{"formula": "LaSnBi", "sg": "Cmcm", "case": "(151) surface", "xc": "DFT-r2SCAN", "work function [eV]": 3.65}
{"formula": "V5Co", "sg": "#65", "case": "(131) surface", "xc": "DFT-r2SCAN", "surface energy [J/m2]": 2.69}
{"formula": "LaPd2ZnAl", "sg": "P4/nmm", "case": "(100) surface", "xc": "DFT-r2SCAN", "work function [eV]": 3.78}
{"formula": "Sn3Se4", "sg": "Pbam", "xc": "DFT-HSE06", "computed band gap [eV]": 0.00}
{"formula": "Magnéli phase V4O7", "xc": "r2SCAN+U", "volume [Å³/atom]": 10.2, "experiment": "volume = 10.04 Å³/atom (diffraction)"}
{"formula": "gamma-Na2BeF4", "xc": "the RPA on formation and cohesion (on r2SCAN's orbitals)", "cohesive energy by the RPA [eV per atom]": 4.41, "formation energy by the RPA [eV per atom]": -3.25}
{"formula": "Co(NO3)2·2H2O", "sg": "#14", "xc": "r2SCAN+U", "density [g/cm³]": 2.47, "energy above competing phases [meV/atom]": -19}
{"formula": "GdAuTe2", "sg": "P-421m", "xc": "DFT-r2SCAN", "density [g/cm³]": 8.59, "energy above competing phases [meV/atom]": 59, "cohesive energy [eV/atom]": 4.00}
{"formula": "ZnMnTi2O6", "sg": "#146", "xc": "derived from the RPA on the spins' coupling (on r2SCAN+U's orbitals)", "remark": "too small to rank the orders", "lead of the best antiparallel order over parallel spins by the RPA [meV per magnetic atom]": 2.8}
{"formula": "BaZnO2", "sg": "#152", "case": "(11-22) surface", "xc": "DFT-r2SCAN", "surface energy [J/m2]": 0.93}
{"formula": "Co2C", "sg": "#58", "xc": "DFT-r2SCAN", "energy of formation [eV/atom]": 0.25, "experiment": "formation enthalpy = 16.8 kJ/mol (298 K)"}
{"formula": "CaAlSi2", "sg": "#164", "xc": "DFT-r2SCAN", "volume [Å³/atom]": 21.1}
{"formula": "Y2Hf2O7 pyrochlore", "xc": "HSE06 with spin-orbit coupling", "computed band gap [eV]": 4.74}
{"formula": "inverse spinel MgIn2O4", "sg": "#74", "xc": "G0W0 from r2SCAN", "computed excess of the least direct gap over the band gap by G0W0, before the exciton [eV]": 0.00}
{"formula": "HfMoO4", "sg": "#13", "case": "(111) surface", "xc": "DFT-r2SCAN", "surface energy [J/m2]": 1.25}
{"formula": "CrF3", "sg": "#167", "xc": "r2SCAN+U", "shear modulus [GPa]": 47, "Young's modulus [GPa]": 105}
{"formula": "Ag2HgGeSe3S", "sg": "Pmn21", "xc": "r2SCAN+rVV10", "bulk modulus [GPa]": 51}
{"formula": "Nd2Ti2O7", "sg": "#4", "xc": "r2SCAN+U", "energy of formation [eV/atom]": -3.62}
{"formula": "Ti5GeSi2", "sg": "#140", "xc": "DFT-r2SCAN", "shear modulus [GPa]": 90, "Young's modulus [GPa]": 223}
{"formula": "TcP3", "sg": "Pnma", "case": "(111) surface", "xc": "DFT-r2SCAN", "surface energy [J/m2]": 1.42}
{"formula": "CsKTe3", "sg": "#36", "xc": "DFT-HSE06", "net moment [μB/atom]": 0.00}
{"formula": "RbKSiO3", "sg": "#40", "xc": "r2SCAN, harmonic", "lowest optical phonon at Γ (negative if imaginary) by r2SCAN [cm⁻¹]": 67, "highest phonon at Γ without the LO shift by r2SCAN [cm⁻¹]": 1021, "lowest phonon among the waves that double the cell (negative if imaginary) by r2SCAN [cm⁻¹]": -46, "most imaginary phonon (negative, or 0 if there is none) by r2SCAN [cm⁻¹]": -46, "top of the phonon spectrum by r2SCAN [cm⁻¹]": 1086}
{"formula": "Sc4Ru7Ge6", "sg": "#229", "xc": "DFT (LDA)", "bulk modulus [GPa]": 192}
{"formula": "CsSnSbTe3", "sg": "P21/m", "xc": "the Wannier-Mott model (on r2SCAN's masses and permittivity)", "remark": "by the Wannier-Mott model", "computed binding energy of the exciton that the optical gap counts [eV]": 0.03}
{"formula": "MgFe(CO3)2", "sg": "#148", "xc": "DFT-r2SCAN", "energy of formation [eV/atom]": -1.82}
{"formula": "RbCu2S3", "sg": "#12", "xc": "DFT-HSE06", "computed band gap [eV]": 1.54}
{"formula": "TiVB2", "sg": "#38", "xc": "DFT-r2SCAN", "volume [Å³/atom]": 9.7}
{"formula": "Zn2PBr", "sg": "I-42d", "xc": "DFT-r2SCAN", "volume [Å³/atom]": 23.4}
{"formula": "NaMgAs", "sg": "#216", "xc": "DFT-HSE06", "computed band gap [eV]": 1.69}
{"formula": "TmCrF6", "sg": "#225", "xc": "r2SCAN+U", "density [g/cm³]": 4.25, "energy above competing phases [meV/atom]": 39}
{"formula": "NiPd4", "sg": "#139", "xc": "DFT-r2SCAN", "shear modulus [GPa]": 67, "Young's modulus [GPa]": 180}
{"formula": "PbMg2F6", "sg": "#162", "xc": "DFT-HSE06", "computed band gap [eV]": 6.74}